Simulation summary

Q: What does PBE+D3(BJ) give for Li$_2$Be$_2$CS in #99 (remark: without LO-TO splitting)?
A: The highest zone-center phonon frequency is 734 cm-1.

Q: What does PBEsol give for a two-dimensional crystal of SnGeSe$_4$ (+2.4% biaxial strain in its plane) (remark: without LO-TO splitting)?
A: The highest zone-center phonon frequency is 273 cm-1.

Q: What does GFN1-xTB (tight binding) give for h-BN in P63/mmc (+3% uniaxial strain along [11-20]) (remark: without LO-TO splitting)?
A: The highest zone-center phonon frequency is 1219 cm-1.
When unstrained BN (hexagonal, AA' stacking, P63/mmc) is measured, the highest zone-centre phonon is 1367 cm⁻¹ (infrared spectroscopy).

Task: estimate the LDA result for LiAg2 in P2/m (+1.5% uniaxial strain along [010]) (remark: without LO-TO splitting).
Answer: highest zone-center phonon frequency 385 cm-1

Task: estimate the MACE-MPA-0+D3(BJ) (machine-learned potential) result for InGaS2 in P3m1 (remark: without LO-TO splitting).
Answer: highest zone-center phonon frequency 323 cm-1

Q: What does CHGNet 0.3.0 (machine-learned potential) give for TiSiC$_2$ in #186 (at 8 GPa) (remark: without LO-TO splitting)?
A: The highest zone-center phonon frequency is 814 cm-1.

Q: What does EAM (force field) give for CoCuAl3 in P3m1 (remark: without LO-TO splitting)?
A: The highest zone-center phonon frequency is 319 cm-1.

Task: estimate the SevenNet-l3i5 (machine-learned potential) result for a two-dimensional crystal of WSeTe (+1.6% biaxial strain in its plane) (remark: without LO-TO splitting).
Answer: highest zone-center phonon frequency 264 cm-1

Q: What does rev-vdW-DF2 give for Ti in P6/mmm (remark: without LO-TO splitting)?
A: The highest zone-center phonon frequency is 214 cm-1.

Q: What does PBEsol+D3(BJ) give for CaCd2As2 in P-3m1 (-1.5% biaxial strain in the (0001) plane) (remark: without LO-TO splitting)?
A: The highest zone-center phonon frequency is 204 cm-1.

Task: estimate the PBE result for CdZnSeTe in R3m (+1.6% biaxial strain in the (0001) plane) (remark: without LO-TO splitting).
Answer: highest zone-center phonon frequency 194 cm-1

Task: estimate the PET-OMAD-S+D3(BJ) (machine-learned potential) result for Cd$_4$Zn$_3$S$_7$ in #44 (remark: without LO-TO splitting).
Answer: highest zone-center phonon frequency 334 cm-1